rev-vdW-DF2 run on MoSeTe (P-6m2), +2% biaxial strain in the (0001) plane, other dimensions held finished: calculated band gap = 0.3 eV
r2SCANh run on NiCsI3 (P63/mmc) finished: calculated band gap = 2.4 eV [experimental value: optical gap 1.47 eV (powder, diffuse reflectance)]
DFT (LDA) run on orthorhombic zinc germanium nitride, +3% biaxial strain in the (001) plane finished: calculated band gap = 1.8 eV [experimental value: unstrained ZnGeN2 (Pna21): band gap 3.3 eV (approximate value)]
DFT-PBEsol run on Ga6As3PSb2 (P1), -1.5% biaxial strain in the (001) plane finished: calculated band gap = 0.4 eV
SCAN run on In5AlAs6 (Cm), -2% uniaxial strain along [010] finished: calculated band gap = 0.2 eV
DFT-r2SCAN run on Ga6InAs3Sb4 (R3m) (remark: doubtful: so small a gap may close between the k-points) finished: calculated band gap = 0.1 eV
WC run on TaNbAl6 (P4/mmm), +1% biaxial strain in the (001) plane finished: calculated band gap = 0.0 eV
HSEsol run on Sn2VS5Se (P3m1), -2.4% uniaxial strain along [1-100] finished: calculated band gap = 0.0 eV
DFT-PBE run on PbFCl-type BaFCl, +1% uniaxial strain along [110] finished: calculated band gap = 5.5 eV
HSEsol run on silica (I41/amd), at 4 GPa finished: calculated band gap = 8.4 eV [experimental value: SiO2 (phase not stated) at ambient pressure: band gap 9.0 eV (indirect)]
DFT-PBEsol run on SnGe7Si4 (P3m1), +1% biaxial strain in the (0001) plane finished: calculated band gap = 0.0 eV
RPBE run on rutile GeO2 (P42/mnm) finished: calculated band gap = 1.2 eV [experimental value: band gap 4.68 eV (rutile, 10 K, optical absorption)]
DFT-PBE run on Zn2Cd2S3Se (P3m1) finished: calculated band gap = 0.6 eV
AM05 run on YLa (R3m), -0.5% biaxial strain in the (0001) plane finished: calculated band gap = 0.0 eV [experimental value: unstrained YLa (phase not stated): band gap 0 eV (a metal, no gap)]
DFT-HSE06 run on PbGe3Se4 (Cm) finished: calculated band gap = 0.5 eV
DFT-PBEsol run on Cs2LiGaI6 (P4/mmm) finished: calculated band gap = 0.0 eV
WC run on Ga3In3N4As2 (P3m1), -1% biaxial strain in the (10-10) plane finished: calculated band gap = 0.0 eV
r2SCAN+D3(BJ) run on TaOCl3 (P42/mnm), at 1.5 GPa finished: calculated band gap = 3.3 eV
HSE06@PBE run on 3R-MoS2 (R3m) finished: calculated band gap = 1.4 eV
HSE06@PBE run on CsCdI2Br (Pmmm), +1.2% uniaxial strain along [010] finished: calculated band gap = 2.2 eV
GW (G0W0 from PBEsol) run on cubic strontium titanate, +2% uniaxial strain along [001] finished: calculated band gap = 3.2 eV [experimental value: unstrained SrTiO3 (Pm-3m): band gap 3.2 eV (bulk)]
DFT-PBE run on Na2P2Te3S3 (Cm) finished: calculated band gap = 1.0 eV
DFT-PBEsol run on MnPtTe2 (Imm2), +1.2% biaxial strain in the (001) plane finished: calculated band gap = 0.0 eV
DFT-r2SCAN run on Mg3CdO4 (Pm) finished: calculated band gap = 2.3 eV